DFT results

compound; space group; system; theory; result; observed
MgO2; Pa-3; -; DD-PBE0; computed Eg (direct) 8.505 eV; MgO2 (Pa-3): optical gap = 4.41 eV (nanostructure, UV-Vis absorption)
Ga3Al2PAs4; R3m; -; HSE06; computed Eg (direct) 1.937 eV; -
germanium ditelluride (GeTe2); Fdd2; -; WC; computed Eg (direct) 0.365 eV; -
Cd4Zn2Se2Te3S; P1; +2% biaxial strain in the (100) plane, other dimensions held; DD-r2SCANH; computed Eg (direct) 1.713 eV; -
ZnGa2SiAs4; I-42m; +1% biaxial strain in the (100) plane; HISS; "computed Eg (direct) 2.062 eV; energy relative to the unstrained structure 1.882 meV atom⁻¹; average in-plane stress (tensile positive) 1.358 GPa"; -
SnSi3; P-4m2; at 2 GPa; HSE12; computed Eg (direct) 1.216 eV; -
germanium carbide (GeC); R-3m; -; HSE12s; computed Eg (direct) 2.695 eV; -
calcium sulphide (CaS); P6_3/mmc; +0.5% uniaxial deformation along [11-20]; HSE06; computed Eg (direct) 3.947 eV; unstrained CaS (NaCl type, Fm-3m): smallest direct gap = 5.34 eV (single crystal, 2 K, direct gap at X point)